Calculated properties

Formula & Symmetry & Case & Theory & Remark & Average volume per atom [Å³/atom] & expt. \\
\hline
CsRhF6 & R-3 & - & GAM & - & 18.4 & - \\
ordered InP$_{0.5}$As$_{0.25}$Sb$_{0.25}$ & No. 82 & - & LDA & - & 27.2 & - \\
Au$_{4}$SnSb & No. 99 & - & vdW-DF & - & 22.9 & - \\
In$_{2}$Ga$_{2}$NSb$_{3}$ & No. 156 & - & HSE06 & - & 26.7 & - \\
ordered HfSi$_{0.5}$Ge$_{0.5}$O$_{4}$ & No. 119 & - & r2SCAN & - & 11.2 & - \\
InGaS$_{2}$Se & No. 8 & - & vdW-DF2 & - & 27.6 & - \\
CaS$_{2}$ & No. 15 & - & PBEsol & - & 21.4 & - \\
ordered In$_{0.75}$Al$_{0.25}$As & No. 156 & +0.75% biaxial strain in the (0001) plane & LDA & - & 26.4 & - \\
B4N3P & Cm & -1% biaxial strain in the (001) plane & PET-MAD-S 1.6 (machine-learned potential) & - & 7.2 & - \\
Gd4Pd3PtBi4 & P-43m & - & HSE06 & - & 25.4 & - \\
Sc$_{6}$O & No. 162 & - & LDA & - & 19.3 & - \\
YScAu & No. 107 & - & OFR2 & - & 23.6 & - \\
MgHgZn2Te4 & P3m1 & -2% biaxial strain in the (0001) plane & PET-OMat-S (machine-learned potential) & - & 31.7 & - \\
K$_{4}$IBrCl$_{2}$F$_{4}$ & No. 38 & -3% biaxial strain in the (001) plane & rev-vdW-DF2 & - & 23.4 & - \\
Ga6N2P3As & P3m1 & +2% biaxial strain in the (0001) plane & LDA & - & 17.7 & - \\
ordered Al$_{0.5}$Ga$_{0.5}$P$_{0.25}$As$_{0.75}$ & No. 25 & - & GFN1-xTB (tight binding) & - & 22.5 & - \\
Au$_{2}$Pb$_{2}$BiSb & No. 115 & - & PBEsol & - & 27.2 & - \\
Cd$_{5}$OSe$_{4}$ & No. 119 & - & PET-OMAD-S (machine-learned potential) & - & 25.1 & - \\
YAgSn$_{2}$S$_{4}$ & No. 10 & -1% uniaxial strain along [001] & PET-OMat-S (machine-learned potential) & - & 23.3 & - \\
HfAuAl & No. 194 & - & PBEsol & - & 17.6 & - \\
cubic BAs & F-43m & - & r2SCAN & - & 13.7 & volume = 13.63 Å³/atom (diffraction) \\
NaAgMgSiTe4 & I-4 & - & HSE06 & - & 33.0 & - \\
Y$_{3}$Sc$_{2}$GaN$_{6}$ & No. 123 & - & PET-MAD-S 1.6 (machine-learned potential) & - & 13.0 & - \\
MgMnO$_{2}$ & No. 123 & - & r2SCAN+rVV10 & not the ground state & 10.2 & - \\
MgLa2GaN & P4/mmm & - & r2SCAN+D3(BJ)-ATM+SOC & - & 22.5 & - \\
ordered Mg$_{0.75}$Hg$_{0.25}$O & No. 12 & - & r2SCAN & - & 10.7 & - \\
B3 BeS & - & -0.75% biaxial strain in the (110) plane & PBEsol & - & 14.0 & - \\
TaCu$_{2}$ & No. 139 & - & optPBE-vdW & - & 14.3 & - \\
LiLaTe2 & R-3m & - & r2SCAN & - & 32.1 & - \\
ordered CaAl$_{0.5}$In$_{1.5}$O$_{4}$ & No. 6 & - & LDA & - & 12.7 & - \\
MgLa$_{2}$Al & No. 123 & - & PBEsol & - & 28.0 & - \\
YBi$_{3}$Se$_{4}$F$_{4}$ & No. 156 & - & rVV10 & - & 22.6 & - \\